DFT results

defect pyrochlore TaNaO3 / HSE06@PBE / computed bandgap energy 4.26 eV [observed: TaNaO3 (perovskite, Pnma): band gap 4.0 eV (powder, diffuse reflectance)]
Fe2TeS6 [P42/mnm], at 10 GPa / HSEsol / computed bandgap energy 0.00 eV
Ti2WZr2C5 [R3m, no. 160], -1% axial strain in the [0001] direction / OFR2 / computed bandgap energy 0.00 eV
Pt2TiS5Se [Cm, no. 8] / PBE0 / computed bandgap energy 1.98 eV
As7PS12 [Pm, no. 6], in the Sb7PS12 lattice / GW (G0W0@PBEsol) / computed bandgap energy 1.32 eV
Ti2PbBaO6 [Amm2, no. 38] / r²SCAN / computed bandgap energy 2.67 eV
SnTa2O6 [C2/m, no. 12], under biaxial strain of -2.4% in the (001) plane / HSE06 / computed bandgap energy 3.28 eV
stannite SnCdCu2Se4 [I-42m, no. 121], strained +6.75% in shear between [100] and [001] / SOGGA / computed bandgap energy 0.00 eV [observed: unstrained SnCdCu2Se4 (I-42m): band gap 0.98 eV]
Ga2Al2InSb3As2 [Cm, no. 8] / HSE06 / computed bandgap energy 0.64 eV
RuCaBa2S6 [I4/m, no. 87] / HSE06 / computed bandgap energy 1.29 eV
AuCuBr6 [R-3] / B3PW91 (remark: doubtful) / computed bandgap energy 0.75 eV
Y4Na4Ba [I4/mmm, no. 139] / HSE06 / computed bandgap energy 0.00 eV
C5P4 [R3c, no. 161] / rev-vdW-DF2 / computed bandgap energy 2.35 eV
Ga7N2P5 [I-4m2] / r²SCAN / computed bandgap energy 0.77 eV
Si2CP4 [Aea2, no. 41], strained +5.4% in shear between [010] and [100] / sX-LDA / computed bandgap energy 0.21 eV
YAgPo2 [R-3m, no. 166] / TM / computed bandgap energy 0.53 eV